Q: What does DFT (PBEsol) give for a neutral Cu vacancy (site 2 of 4) in Mg3Cu5 (C222) (32-atom cell)?
A: The mean radial shift ⟨Δr⟩ of the defect's first neighbours (negative if inward) is -0.005 Å and the displacement d_max of the most displaced host atom is 0.327 Å.

Q: What does DFT (PBEsol) give for Ba4TiSn3O12 (Im-3m) (remark: doubtful: it includes the strain energy of another functional's geometry)?
A: The enthalpy of mixing ΔH_mix from the R3m end members BaTiO3 and BaSnO3 is -2.320 meV per atom.

Task: estimate the DFT (PBE) result for the (001) surface of perovskite BaZrS3 (Pnma) (10.6 Å film).
Answer: specific surface energy 0.50 J m-2

Task: estimate the PET-OMat-S (machine-learned potential) result for the V_Zr^{0} defect in Hf3ZrMoWN6 (#146) (48 atoms per supercell, pure elements as reference) (remark: doubtful: the cell's symmetry or starting geometry may have kept it from a lower structure).
Answer: ΔEf 1.14 eV

Task: estimate the PET-MAD-S 1.6+D3(BJ) (machine-learned potential) result for the (100) surface of Al4N3F3 (#5) (12.2-Å-thick slab).
Answer: specific surface energy 2.17 J m-2

Q: What does DFT (PBEsol) give for NaAgO (I4/mmm)?
A: The volume per atom is 16.9 Å³/atom.
Experiment gives it a volume of 17.43 Å³/atom (diffraction).

Task: estimate the DFT (PBEsol) result for Ca3GeS (#74).
Answer: G_VRH 17.40 GPa, Young's modulus E in the Hill approximation 45.76 GPa, νH 0.315, aggregate compressional wave velocity VP 4.871 km s⁻¹, vt (polycrystal) 2.533 km s⁻¹ and Debye temperature ΘD from the average sound velocity 279.5 K

Q: What does MACE-MPA-0+D3(BJ) (machine-learned potential) give for MgCdIn4O8 (magnesium cadmium indium oxide) (#216)?
A: The bulk modulus B is 132 GPa.

Q: What does HSEsol give for the (100) surface of Mg2CdHg2S5 (magnesium cadmium mercury sulfide) (#119) (4.1-Å-thick slab) (remark: doubtful: the cells may differ in a second way, such as a distortion that only some of them made, so their differences needn't come from the stated change)?
A: The E_vac − E_CBM is 3.39 eV.

Q: What does PET-OMAD-S (machine-learned potential) give for Nb3V3As2 (R32)?
A: The G_VRH is 84.98 GPa, the Young's modulus E in the Hill approximation is 219.2 GPa, the maximum zone-centre vibrational frequency of the computational cell is 270.5 cm^-1 and the enthalpy of mixing ΔH_mix from the Pm-3n end members V3As and Nb3As is 54.15 meV per atom.

Q: What does DFT (PBE) give for the (11-20) surface of ordered Al0.5Ga0.5P (#156) (7.8-Å-thick slab)?
A: The average nearest-neighbour interatomic distance is 2.340 Å, the film thickness measured between the outermost atomic centers is 6.197 Å and the shortest interatomic contact is 2.311 Å.

Q: What does r2SCAN meta-GGA give for the (100) surface of LaRu2As2 (I4/mmm) (8.4 Å film)?
A: The work function is 4.09 eV.

Task: estimate the HSE06@PBE result for a 2D form of monoclinic InSe (2-layer slab).
Answer: ionization potential (IP) 5.84 eV

Q: What does WC give for the (001) surface of NaCl-type HfC (13.8-Å-thick slab)?
A: The work function is 3.98 eV.
When HfC (Fm-3m) is measured, the work function is 3.47 eV (298 K).

Q: What does DFT-LDA give for a sheet of orthorhombic GeS (Pnma) (1 layer)?
A: The electron effective mass m* is 0.26 m_e.

Task: estimate the r2SCAN meta-GGA result for RbBSe3 (#14).
Answer: electron effective mass m* 1.03 m_e

Q: What does r2SCAN meta-GGA give for a neutral C interstitial in bct Sn (I4/mmm) (32-atom cell) (remark: doubtful: the k-mesh, or the interpolation on it, may be too coarse)?
A: The DOS near EF (about ±0.4 eV) is 0.529 states/eV per atom.

Task: estimate the DFT-LDA result for KMnFeAs2 (potassium manganese iron arsenide) (#67).
Answer: magnetic moment 0.52 μB/atom

Q: What does r²SCAN+D3(BJ) give for a 2D form of Hf3SSe5 (#146) (2-layer slab)?
A: The cleaving energy is 0.34 J m-2.

Task: estimate the r²SCAN+D3(BJ) result for the (0001) surface of hexagonal LaCl3 (6.6-Å-thick slab).
Answer: calculated VBM–CBM gap 3.93 eV
When bulk LaCl3 (P63/m) is measured, the band gap is 7.0 eV.

Task: estimate the PET-OMat-S (machine-learned potential) result for beta-Ag2Te.
Answer: volume per atom 23.5 Å³/atom
In experiments on it, the volume is 22.61 Å³/atom (diffraction).

Q: What does PBE+D3(BJ) give for a 2D form of 1T-SnS2 (4-layer slab)?
A: The calculated VBM–CBM gap is 1.41 eV.
Measurements on SnS2 (P-3m1) find a band gap of 2.27 eV (monolayer).

Q: What does r2SCAN meta-GGA give for the (11-20) surface of AgAlTe2 (silver aluminum telluride) (#166) (8.2-Å-thick slab)?
A: The E_vac − E_CBM is 3.34 eV.

Task: estimate the revPBE result for Ti3TaSi8 (titanium tantalum silicide) (#38).
Answer: DOS near EF (about ±0.4 eV) 0.354 states/eV per atom

Task: estimate the DFT-LDA result for Ga substituting for Ge in GeSi9 (R3m) (1 in 4) (remark: doubtful).
Answer: total spin magnetic moment of the cell 0.364 μB and largest local magnetic moment (spin contribution) 0.051 μB

Task: estimate the WC result for the (100) surface of ordered PtGe0.5Si0.5 (#31) (3.6-Å-thick slab) (remark: doubtful).
Answer: work function 4.77 eV

Q: What does DFT (PBE) give for the (110) surface of TiNbGe4 (F222) (8.7 Å film)?
A: The DOS near EF (about ±0.2 eV) is 0.718 states/eV per atom.

Q: What does PW91 give for the (0001) surface of D019 Fe3Ge (8.3-Å-thick slab)?
A: The magnetic moment is 1.60 μB/atom.

Task: estimate the r2SCAN meta-GGA result for the (11-20) surface of intermetallic CoAuTl2Al2 (#166) (4.2-Å-thick slab).
Answer: work function 4.30 eV

Q: What does DFT-LDA give for a 2D form of InTe (indium telluride) (#187) (1L nanosheet)?
A: The ionization potential (IP) is 5.52 eV.

Q: What does MACE-MPA-0+D3(BJ) (machine-learned potential) give for GaScO3 (gallium scandium oxide) (#148)?
A: The bulk modulus B is 189 GPa.

Task: estimate the MS2 result for the (110) surface of B2 CoGa (#221) (8.1-Å-thick slab) (remark: doubtful: it includes the strain energy of another functional's geometry).
Answer: specific surface energy 1.88 J m-2